Simulation summary

According to GGA-PBEsol, trigonal Zn$_3$PrBi$_2$ intermetallic (P$\bar{3}$m1, No. 164) has a lattice constant a of 4.916 Å, a cell length c of 6.429 Å, a density of 9.318 g/cm^3, an average nearest-neighbor distance ⟨d$_{NN}$⟩ of 2.961 Å, a shortest center-to-vertex distance in the Zn coordination polyhedron of 2.854 Å and a distance from zinc to the furthest atom in its first coordination sphere of 3.449 Å.
According to HSE, IrN2 (P21/c) (-2.25% biaxial strain in the (100) plane) has a lattice constant a of 4.845 Å, a length of lattice vector b of 4.776 Å, a cell length c of 4.748 Å, a density of 13.95 g/cm^3, an average nearest-neighbor distance ⟨d$_{NN}$⟩ of 1.597 Å and a shortest center-to-vertex distance in the Ir coordination polyhedron of 1.993 Å.
At the r²SCAN level, triclinic SnZnCu$_2$S$_2$Se$_2$ (P1, No. 1) shows a lattice constant a of 5.553 Å, a length of lattice vector b of 5.559 Å, a cell length c of 6.786 Å, a density of 5.172 g/cm^3 and an average nearest-neighbor distance ⟨d$_{NN}$⟩ of 2.348 Å.
According to GGA-PBEsol, cubic CmO$_2$ (Fm$\bar{3}$m, No. 225) has a lattice constant a of 5.352 Å, a density of 12.09 g/cm^3, an average nearest-neighbor distance ⟨d$_{NN}$⟩ of 2.318 Å, a d$_{min}$(Cm–1NN) of 2.318 Å and a maximum first-shell bond distance around curium of 2.318 Å.
At the r²SCAN level, orthorhombic CuSrO$_2$ shows a lattice constant a of 3.391 Å, a length of lattice vector b of 11.30 Å, a cell length c of 5.629 Å, a density of 5.640 g/cm^3, an average nearest-neighbor distance ⟨d$_{NN}$⟩ of 2.102 Å and a shortest center-to-vertex distance in the O coordination polyhedron of 1.933 Å. In the lab, it shows a = 3.577, b = 16.342, c = 3.918 Å (orthorhombic zigzag-chain, single crystal, Cmcm setting, on the paper's own axes) and a density of 5.32 g/cm³ (single crystal, X-ray density).
According to r²SCAN, cubic Ca$_6$Si$_2$NF (Fm$\bar{3}$m, No. 225) has a lattice constant a of 9.524 Å, a density of 2.535 g/cm^3 and an average nearest-neighbor distance ⟨d$_{NN}$⟩ of 2.536 Å.
According to r²SCAN, tetragonal ordered In$_{0.75}$Ga$_{0.25}$Sb (I$\bar{4}$2m, No. 121) (-2% uniaxial deformation along [110]) has a lattice constant a of 6.393 Å, a cell length c of 26.02 Å, a density of 5.630 g/cm^3, an average nearest-neighbor distance ⟨d$_{NN}$⟩ of 2.727 Å, a shortest center-to-vertex distance in the Sb coordination polyhedron of 2.665 Å and a distance from antimony to the furthest atom in its first coordination sphere of 2.839 Å.
According to rev-vdW-DF2, monoclinic SOBr$_2$ (P2$_1$/c, No. 14) (P = 1 GPa) has a lattice constant a of 8.745 Å, a length of lattice vector b of 5.892 Å, a cell length c of 7.599 Å, a density of 3.569 g/cm^3, an average nearest-neighbor distance ⟨d$_{NN}$⟩ of 1.892 Å and an average distance from the Br site to its first coordination shell of 2.314 Å.
According to r²SCAN, orthorhombic lanthanum bismuth telluride (La$_2$BiTe) (Cmme, No. 67) has a lattice constant a of 9.310 Å, a length of lattice vector b of 13.16 Å, a cell length c of 9.298 Å, a density of 7.162 g/cm^3, an average nearest-neighbor distance ⟨d$_{NN}$⟩ of 3.283 Å and a shortest center-to-vertex distance in the Te coordination polyhedron of 3.283 Å.
According to GGA-PBEsol, tetragonal Ti$_3$VFe$_4$ intermetallic (P4/mmm, No. 123) has a lattice constant a of 2.899 Å, a cell length c of 11.60 Å, a density of 7.116 g/cm^3 and an average nearest-neighbor distance ⟨d$_{NN}$⟩ of 2.498 Å.
According to r²SCAN, Mo4SiC2P (P-6m2) has a lattice constant a of 3.155 Å, a cell length c of 11.85 Å, a density of 7.591 g/cm^3 and an average nearest-neighbor distance ⟨d$_{NN}$⟩ of 2.249 Å.
At the HSE06+D3 level, monoclinic CuNCO (P2$_1$/m, No. 11) (-1.5% isotropic strain within the (001) plane) shows a lattice constant a of 3.461 Å, a length of lattice vector b of 5.600 Å, a cell length c of 5.929 Å, a density of 3.055 g/cm^3, an average nearest-neighbor distance ⟨d$_{NN}$⟩ of 1.356 Å and a shortest center-to-vertex distance in the O coordination polyhedron of 1.179 Å.
According to r²SCAN, orthorhombic Hg$_3$Cd$_2$S$_2$Te$_3$ (Imm2, No. 44) (P = 6 GPa) has a lattice constant a of 4.029 Å, a length of lattice vector b of 5.692 Å, a cell length c of 20.41 Å, a density of 9.038 g/cm^3, an average nearest-neighbor distance ⟨d$_{NN}$⟩ of 2.770 Å and a shortest center-to-vertex distance in the Hg coordination polyhedron of 2.694 Å.
At the HSE level, MgCu2GeSe4 (I-4) shows a lattice constant a of 5.671 Å, a cell length c of 11.37 Å, a density of 4.904 g/cm^3 and an average nearest-neighbor distance ⟨d$_{NN}$⟩ of 2.422 Å.
According to r²SCAN, monoclinic Y$_3$Co$_2$Sn$_3$ intermetallic (C2/m, No. 12) has a lattice constant a of 16.48 Å, a length of lattice vector b of 4.355 Å, a cell length c of 5.042 Å, a density of 6.905 g/cm^3, an average nearest-neighbor distance ⟨d$_{NN}$⟩ of 2.725 Å and an interaxial angle β in the conventional cell of 100.0 degrees.
At the HSE06+D3 level, triclinic C$_5$H$_9$NO$_3$S (P1, No. 1) shows a lattice constant a of 5.028 Å, a length of lattice vector b of 5.813 Å, a cell length c of 6.453 Å, a density of 1.538 g/cm^3 and an average nearest-neighbor distance ⟨d$_{NN}$⟩ of 1.133 Å. Experiment gives C5H9NO3S (P1) a = 5.09, b = 5.884, c = 6.521 Å (295 K, X-ray diffraction, on the paper's own axes).